Formula; Symmetry; measured; Method; Remark; Result
CaMg2; P63/mmc; a = 6.23 Å (hP12); vdW-DF2; -; "unit cell dimension a 6.244 Å; c 10.025 Å"
zinc-blende CdS; F-43m; "CdS (P63mc): longitudinal speed of sound 4.5 km/s (300 K), Debye temperature 219 K; CdS (wurtzite, P63mc): transverse speed of sound 1.84 km/s"; GGA-PBE; -; "longitudinal velocity of sound 4.08 km s⁻¹; transverse elastic wave velocity 1.95 km s⁻¹; TD 217 K"
cubic nickel monoxide; -; -; HSE; in its own antiferromagnetic order; magnetic moment 0.00 Bohr magnetons per atom
LiSrAl3N4; P-1; -; r²SCAN+rVV10; -; formation energy from the elements -1.42 eV/atom
CaC2-type barium acetylide; -; -; r²SCAN0; -; calculated Eg (direct) 4.36 eV
silver(I) iodate (AgIO₃); Pca2₁, no. 29; formation enthalpy -42.02 kcal/mol (298 K); SCAN; -; formation energy from the elements -0.37 eV/atom
diberyllium carbide (Be₂C); Fm3̄m, no. 225; formation enthalpy -27.96 kcal/mol (298.15 K); GGA-PBE; -; formation energy from the elements -0.23 eV/atom
SrMn2As2; P-3m1; a = 4.29, c = 7.24 Å (trigonal, corrugated honeycomb Mn layers, single crystal, 5 K, single-crystal neutron diffraction); PBE0; -; "unit cell dimension a 4.342 Å; c 7.315 Å"
kyawthuite (BiSbO4); C2/c; -; B3LYP; the highest of several in any direction; ωLO(Γ) 735 cm^-1
Zn₃In₂S₆; P3m1, no. 156; band gap 2.74 eV (powder, diffuse reflectance); AM05; -; calculated band gap 0.08 eV
mercury thiochromite (HgCr₂S₄); Fd3̄m, no. 227; -; HSE; -; atomic volume 19.5 Å³/atom
Tl2Cd2(SO4)3; P213; -; MS2; -; calculated Eg (direct) 4.77 eV
BaLa2ZnO5; I4/mcm; static permittivity 20.3 (ceramic, at microwave frequency); r²SCAN+D3; -; static dielectric constant ε0 28.9
D022 VNi3; I4/mmm; volume 11.14 Å³/atom (diffraction); PET-OMat (a learned potential that was trained on PBE), at its own relaxed structure and not DFT's; -; atomic volume 11.2 Å³/atom
AlB2-type NbB2; P6/mmm; formation enthalpy -59 kcal/mol (298 K); BEEF-vdW, with its ensemble's spread; -; formation energy from the elements -0.73 eV/atom
dibarium titanate (Ba₂TiO₄); P2₁/c, no. 14; -; GGA-PBEsol; -; "unit cell dimension a 6.105 Å; b lattice parameter 7.616 Å; c 11.741 Å; beta 117.28 deg"